DFT results

formula, system, theory, result, experiment
Fe2AsI, "nanosheet, uniaxial strain of +1% in the sheet plane, transverse to the shortest primitive vector", DFT (PBE), mean density of states in a window of roughly ±0.2 eV centred on EF 0.601 states/eV per atom; near-EF spin polarization -10.13 %; largest atomic spin magnetic moment 2.514 μ_B; energy relative to the unstrained structure 0.309 meV atom⁻¹; uniaxial stress as force per unit width (positive for tension) 0.340 N/m, -
gamma-Ni, -, DFT (r2SCAN), mean density of states in a window of roughly ±0.2 eV centred on EF 1.305 states/eV per atom; mean Fermi velocity ⟨vF⟩ 3.367 10⁵ m/s; near-EF spin polarization -78.11 %; GH 105.6 GPa; E_VRH 273.0 GPa; elastic stiffness c11 308.9 GPa, "shear modulus 75.8 GPa (293 K), Young's modulus 210 GPa (fcc), C11 250.8 GPa (10 MHz pulse-echo)"